orthorhombic NaNbS3 (Amm2, #38); DFT-PBEsol (remark: without LO-TO splitting); highest zone-center phonon: 419 cm-1
tetragonal MnCo2FeN (P4/mmm, #123); DFT-r2SCAN (remark: without LO-TO splitting); highest zone-center phonon: 676 cm-1
cubic Nb2VMn (Fm-3m, #225); HSEsol (remark: doubtful: a missing or small moment may come from starting with too little spin, or none; without LO-TO splitting); highest zone-center phonon: 286 cm-1
Sc3Cu2 (I4/mmm), at 4 GPa; DFT-PBEsol (remark: without LO-TO splitting); highest zone-center phonon: 248 cm-1
tetragonal MgAg2SiSe4 (I-42m, #121), +3% axial strain in the [001] direction; DFT-HSE06 (remark: without LO-TO splitting); highest zone-center phonon: 425 cm-1
TiCu2 (P6/mmm); EAM (force field) (remark: without LO-TO splitting); highest zone-center phonon: 238 cm-1
BaCu2Al (R-3m), +2.25% uniaxial strain along [0001]; HSEsol (remark: without LO-TO splitting); highest zone-center phonon: 311 cm-1
VAu2 (I4/mmm); DFT-PBEsol (remark: not the ground state; without LO-TO splitting); highest zone-center phonon: 201 cm-1
2H-molybdenum ditelluride, -1% axial strain in the [1-100] direction; r²SCAN+rVV10 (remark: without LO-TO splitting); highest zone-center phonon: 294 cm-1 [observed: unstrained MoTe2 (P63/mmc): highest zone-centre phonon 290 cm⁻¹ (micro-Raman)]
FeOCl-type zirconium nitride bromide; rev-vdW-DF2 (remark: without LO-TO splitting); highest zone-center phonon: 639 cm-1
monoclinic lutetium titanate (Lu2Ti2O7) (C2/m, #12), +1.5% axial strain in the [001] direction; DFT-PBEsol (remark: without LO-TO splitting); highest zone-center phonon: 836 cm-1
chalcopyrite silver gallium selenide, +2.4% axial strain in the [110] direction; DFT-HSE06 (remark: without LO-TO splitting); highest zone-center phonon: 243 cm-1 [observed: unstrained AgGaSe2 (I-42d): highest zone-centre phonon 252 cm⁻¹ (by infrared spectroscopy)]